cubic HfV2O7 (Pa-3, #205) | DFT (r2SCAN) | lowest zone-centre optic mode frequency (negative when imaginary): 46.57 cm-1 | orientationally averaged electronic relative permittivity εr,∞: 3.772 | isotropically averaged refractive index n(λ → ∞): 1.942 | optical birefringence (extraordinary minus ordinary): 0.000
rhombohedral Na2PbCdCl6 (R3, #146), +1% [1-100] uniaxial strain | DFT (r2SCAN) | lowest zone-centre optic mode frequency (negative when imaginary): 60.71 cm-1 | orientationally averaged electronic relative permittivity εr,∞: 3.200 | isotropically averaged refractive index n(λ → ∞): 1.789
triclinic Hg3Sb2I2 (P-1, #2) | DFT-LDA | density of states within about 0.2 eV of the Fermi energy: 0.081 states/eV per atom
monoclinic TiNbSe4 (P2/m, #10), under biaxial strain of +2% in the (001) plane, other dimensions fixed | rVV10 (remark: without LO-TO splitting) | maximum zone-center phonon frequency (no LO-TO splitting): 276 cm-1
monoclinic HfSnS4 (P2/m, #10) | HSE12s | calculated energy gap: 0.86 eV
tetragonal ordered LiCl0.5Br0.5 (P-4m2, #115) | DFT (r2SCAN) | lowest zone-centre optic mode frequency (negative when imaginary): 89.06 cm-1 | orientationally averaged electronic relative permittivity εr,∞: 2.537 | isotropically averaged refractive index n(λ → ∞): 1.593 | optical birefringence (extraordinary minus ordinary): -0.001
orthorhombic TiTa2Mo3 (Cmm2, #35) | SevenNet-l3i5 (machine-learned potential) | bulk modulus K: 197 GPa
rhombohedral SrIrZn2 (R3m, #160), biaxial ε∥ = -4.5%, (0001) plane | DFT (r2SCAN) | out-of-plane strain normal to (0001): 3.242 %
RhCuAg4 (Pmmm) | DFT (PBEsol) | bulk modulus K: 145 GPa
tetragonal ScCuS2 (P-421m, #113) | GW (G0W0 from r2SCAN) | calculated minimum vertical band gap: 1.710 eV; vs experiment: ScCuS2 (P3m1): smallest direct gap = 2.3 eV (optical absorption)
monoclinic TiSi3C4 (Cm, #8) | MACE-MPA-0 (machine-learned potential) | arithmetic mean of the Voigt and Reuss shear moduli: 87.98 GPa | Young's modulus (Voigt–Reuss–Hill average): 227.7 GPa | ν (Hill average): 0.294 | polycrystalline longitudinal elastic wave velocity vl: 9.538 km s⁻¹ | transverse elastic wave velocity in the polycrystal: 5.151 km s⁻¹ | Debye temperature (elastic): 763.3 K
monoclinic NaAuS3 (C2/c, #15) | DFT (PBEsol) | formation enthalpy: -0.35 eV per atom
rhombohedral ordered LaTe0.5S0.5 (R-3m, #166) | optB88-vdW | formation enthalpy: -2.01 eV per atom
Ag6InSb (P-6m2) | DFT (PBEsol) | ρ(300 K): 11.8 μΩ cm
hexagonal Hf4SbC2As (P-6m2, #187) | MACE-MPA-0 (machine-learned potential) (remark: without LO-TO splitting) | maximum zone-center phonon frequency (no LO-TO splitting): 401 cm-1
hexagonal MoO3 (P63, #173), biaxial ε∥ = +1.2%, (10-10) plane | r2SCAN+SOC | V/N: 12.4 Å³ per atom; vs experiment: unstrained MoO3 (Pnma): volume = 12.68 Å³/atom (diffraction)
cubic TiIrAgCu (F-43m, #216) | rMS-RPBEl | formation enthalpy: -0.17 eV per atom
tetragonal BeZnS2 (P-4m2, #115) | optB88-vdW | formation enthalpy: -1.10 eV per atom
trigonal MgBeZnSe3 (P3m1, #156) | PBEsol+D3(BJ) | me*: 0.16 m₀
orthorhombic HfTa2NbC4 (Pmmm, #47) | SG4 | density of states within about 0.2 eV of the Fermi energy: 0.308 states/eV per atom
tetragonal TaNbCo2Si2 (P-4m2, #115), biaxial ε∥ = -0.75%, (001) plane | hybrid DFT (HSE06) (remark: doubtful: the step to a band edge, which was taken from another method's bands, may not hold here) | calculated energy gap: 1.71 eV
tetragonal In4PAsSb2 (P-4m2, #115) | WC | formation enthalpy: -0.10 eV per atom
orthorhombic Ta2Al3Co3 (C222, #21) | PET-OMat-S (machine-learned potential) | formation enthalpy: -0.17 eV per atom
tetragonal LaYV2O8 (I-4m2, #119) | DFT (r2SCAN) | maximum zone-centre vibrational frequency of the computational cell: 907.1 cm-1 | mixing energy relative to LaVO4 and YVO4 in the I41/amd structure: 17.71 meV atom⁻¹
trigonal ordered HgS0.625Te0.375 (P3m1, #156) | PET-MAD-S 1.6 (machine-learned potential) | V/N: 29.4 Å³ per atom
rhombohedral Ga2Al2BP5 (R3m, #160) | PET-OMat-S (machine-learned potential) | lowest zone-centre optic mode frequency (negative when imaginary): 58.74 cm-1 | Tr(κL)/3 at 300 K: 15.31 W/m·K | lattice thermal conductivity κ⊥ (normal to c) at 300 K: 16.25 W/m·K | lattice thermal conductivity (κxx + κyy + κzz)/3 at 300 K with one isotope per element: 15.48 W/m·K
ScIn2Al (P4/mmm) | optB88-vdW (remark: doubtful) | average electron speed at the Fermi level: 5.608 10⁵ m/s
rhombohedral Pd2NiSn4 (R-3m, #166) | DFT (PBEsol) | formation enthalpy: -0.40 eV per atom
CaIr2SiSn (I4mm) | PET-OMAD-S (machine-learned potential) | elastic stiffness coefficient c44: 54.71 GPa | ν (Hill average): 0.280 | polycrystalline longitudinal elastic wave velocity vl: 4.377 km s⁻¹ | transverse elastic wave velocity in the polycrystal: 2.420 km s⁻¹ | Debye temperature (elastic): 302.2 K
tetragonal PbO (P42/mnm, #136) | hybrid DFT (HSE06) | calculated energy gap: 0.62 eV; vs experiment: PbO (α-PbO litharge, tetragonal, P4/nmm): band gap = 1.92 eV
rhombohedral Ba3Mg3Sb2AsH3 (R3, #146) | vdW-DF-C09 | lowest zone-centre optic mode frequency (negative when imaginary): 69.86 cm-1
FrCsTiCl6 (F-43m) | DFT (PBEsol) | lowest zone-centre optic mode frequency (negative when imaginary): 43.32 cm-1 | orientationally averaged electronic relative permittivity εr,∞: 3.302 | isotropically averaged refractive index n(λ → ∞): 1.817 | optical birefringence (extraordinary minus ordinary): 0.000